Simulation summary

CrB-type HfPt / BLYP / a: 3.507 Å / cell parameter along the b axis: 10.503 Å / unit-cell edge length c: 4.310 Å
sillenite Bi₁₂TiO₂₀ / r2SCAN+rVV10 / formation energy from the elements: -1.55 eV atom⁻¹
cubic zirconium(IV) nitride, based on the r2SCAN crystal structure / LC-ωPBE / calculated electronic band gap: 6.31 eV [experiment: band gap 1.6 eV (cubic Th3P4 type, direct; spectroscopy combined with theory, soft X-ray spectroscopy)]
A7 antimony / B3LYP (remark: it relaxed far from the starting structure; from a calculation that gave no moduli) / C11: 34.2 GPa / C12: 6.8 GPa / C13: 0.0 GPa / C33: 0.1 GPa / C44: 0.0 GPa / C66: 13.7 GPa [experiment: C11 101.3 GPa (single crystal, 295 K), C12 32.2 GPa (α-As type), C13 26.1 GPa (trigonal, single crystal, 293 K), C33 44.6 GPa (rhombohedral, single crystal), C44 39.3 GPa (single crystal, 295 K), C66 34.2 GPa (single crystal, 298 K)]
hexagonal Ce₃Al / LAK (remark: in its own antiferromagnetic order) / net magnetization: 0.00 μ_B/atom
Ag6Mo10O33 (space group P-1) / HSE06+D3 (remark: of the electrons alone, at long wavelengths) / refractive index: 2.07 / birefringence: 0.131
Cu2CdSiS4 (space group Pmn21) / DFT (PBEsol) / a: 7.546 Å / cell parameter along the b axis: 6.392 Å / unit-cell edge length c: 6.193 Å [experiment: a = 7.609, b = 6.481, c = 6.249 Å (single crystal, 296 K, single-crystal XRD, on the paper's own axes)]
C40 TaSi2 (space group P6422) / MACE-MPA-0 (a learned potential that was trained on PBE), at its own relaxed structure and not DFT's / atomic volume: 14.5 Å3/atom [experiment: volume 14.47 Å³/atom (diffraction)]
double perovskite lanthanum magnesium titanate / rVV10 / atomic volume: 12.6 Å3/atom [experiment: volume 12.10 Å³/atom (diffraction)]
Ta₅Ge₃ (space group No. 140) / DFT (PBEsol) / unit-cell edge length c: 11.963 Å [experiment: a = 6.599, c = 12.01 Å (α)]
CeSn₃ (space group No. 221) / vdW-DF3-opt2 / a: 4.692 Å [experiment: a = 4.722 Å (ordered Cu3Au type)]
ferroelectric lithium tantalate (space group No. 161) / r2SCAN meta-GGA / cohesive energy E_coh: 6.53 eV atom⁻¹